Within TPSS, In3AlSb2As2 in R3m, #160 is found to have a DOS within ~0.2 eV of EF of 0.033 states/eV per atom.
Cu3C in R-3c, #167 was studied in DFT (PBEsol), where its average volume per atom equals 10.9 Å3/atom.
Within r2SCAN meta-GGA, BeAu2SiS4 in I-4, #82 is found to have a theoretical density of 6.178 g cm⁻³, an average nearest-neighbor distance ⟨dNN⟩ of 2.221 Å, an a of 5.513 Å, a unit cell dimension c of 9.892 Å and an average distance between Au and its 4 nearest neighbours of 2.513 Å.
Within HSE06 hybrid DFT, lithium indium disulfide in R-3m, #166 is found to have a ΔEf of -0.99 eV/atom.
Within WC, Al2CS in I-42d is found to have an average volume per atom of 15.2 Å3/atom.
Within r2SCAN meta-GGA, Cs4OBrI in I4mm, #107 (remark: doubtful) is found to have an orientationally averaged effective hole mass (harmonic average) of 1.092 m_e.
CaLiIn5 in P4/mmm, #123 (fixed CaZnIn5 cell) was studied in vdW-DF, where its DOS within ~0.2 eV of EF equals 0.488 states/eV per atom.
Within DFT-LDA, TiZr3SSe7 in P3m1, #156 (+1% biaxial strain parallel to (0001)) is found to have an average volume per atom of 22.7 Å3/atom.
Within r2SCAN meta-GGA, tin(IV) oxide in Pbca, #61 is found to have an average volume per atom of 10.9 Å3/atom. In experiments on SnO2 (P42/mnm), the volume is 11.91 Å³/atom (diffraction).
Within PET-MAD-S 1.6 (machine-learned potential), LiCu2BiS4 in I-42m, #121 (+0.75% biaxial strain parallel to (001)) is found to have an average volume per atom of 21.1 Å3/atom.
Cu3AsSe2S2 in Cmm2, #35 was studied in WC, where its DOS within ~0.4 eV of EF equals 0.451 states/eV per atom.
CdMn2NAs in Cmcm, #63 was studied in SevenNet-l3i5 (machine-learned potential) (remark: doubtful: it relaxed to a cell whose proportions differ from the given one's by over 8%; without LO-TO splitting), where its highest phonon wavenumber at q = 0 (without LO–TO splitting) equals 661 cm⁻¹.
Within r2SCAN meta-GGA, HfCo2In in Fm-3m is found to have a total magnetic moment per atom of 0.29 μ_B/atom.
MnPtO4 in P-1 was studied in TASK, where its max. atomic spin moment ms equals 3.188 Bohr magnetons.
Within WC, CaLaNS in R3m, #160 (remark: doubtful) is found to have an orientationally averaged effective hole mass (harmonic average) of 0.695 m_e.
Sr5Se4Te in Immm, #71 (+3.6% uniaxial strain parallel to [001]) was studied in BEEF-vdW, where its average volume per atom equals 33.9 Å3/atom.
ScZn2Sb in I4/mmm, #139 was studied in HSE06 hybrid DFT, where its calculated electronic band gap equals 0.00 eV.
YNiP2 in I-4m2, #119 was studied in SevenNet-0 (machine-learned potential), where its bulk modulus K equals 112 GPa.
VWMoSi6 in Fmm2, #42 was studied in r2SCAN meta-GGA, where its ΔEf equals -0.39 eV/atom.
Within optB86b-vdW, CaAu2Si in R-3m (on the lattice of CaCu2Si) is found to have a DOS within ~0.2 eV of EF of 0.395 states/eV per atom and a mean Fermi speed of 8.160 10⁵ m/s.
Within HSE06 hybrid DFT, Co4FeRu3 in Im-3m, #229 is found to have a ΔEf of -0.23 eV/atom.
zinc fluorotitanate in C2/m, #12 was studied in r2SCAN meta-GGA, where its lowest zone-center optical phonon frequency (negative if imaginary) equals -36.10 cm⁻¹, its orientationally averaged electronic relative permittivity εr,∞ equals 2.463 and its n_avg (long-wavelength limit, mean over directions) equals 1.569.
MgBi4O8 in P-1, #2 was studied in DFT (PBEsol), where its average volume per atom equals 15.1 Å3/atom.
Within DFT (PBEsol), indium monoantimonide-I (+4.5% biaxial strain parallel to (111)) is found to have a lowest zone-center optical phonon frequency (negative if imaginary) of 154.3 cm⁻¹, a κl,avg (300 K) of 10.14 W/m-K, a κph(300 K) perpendicular to the c axis of 9.989 W/m-K, a κph ∥ c at 300 K of 10.46 W/m-K and an average lattice thermal conductivity of the isotopically pure crystal at 300 K of 10.19 W/m-K. As measured, unstrained InSb (F-43m) has a thermal conductivity of 0.18 W/(cm K) (300 K) and a thermal conductivity of 0.17 W/(cm K) (273 K). As measured, unstrained InSb (zincblende, F-43m) has a thermal conductivity of 17 W/(m K) (298 K).
Within HSE06 hybrid DFT, Si2GeSn in Fmm2, #42 (+0.5% uniaxial strain parallel to [001]) is found to have an average volume per atom of 25.4 Å3/atom.
Within DFT (PBEsol), RbCsAg4P2 in I-4m2, #119 is found to have a bulk modulus K of 32 GPa.
Within HLE17, LiSbTe2 in R-3m, #166 is found to have an orientationally averaged effective hole mass (harmonic average) of 0.635 m_e.
Ba4In3Ga3Si2 in Imm2, #44 was studied in PET-OMat-S (machine-learned potential), where its average volume per atom equals 31.3 Å3/atom.
Within HSE06 hybrid DFT, cadmium diarsenide in I4122, #98 (+0.8% uniaxial strain parallel to [001]) is found to have a calculated electronic band gap of 0.83 eV. Experiment gives unstrained CdAs2 (I4122) a band gap of 1.0 eV (approximate value, crystalline).
CsBeBrCl2 in Cc, #9 (-1.2% uniaxial strain parallel to [100]) was studied in PET-OMat-S (machine-learned potential), where its average volume per atom equals 34.3 Å3/atom.
Within DFT (PBEsol), LaGaIn2O6 in R-3, #148 is found to have a ΔEf of -2.10 eV/atom.
Within DFT (PBEsol), SrHfO3 in Cmcm is found to have a static dielectric constant ε0 of 24.6. Experimentally, SrHfO3 (Pnma) has a static permittivity of 28 (single crystal).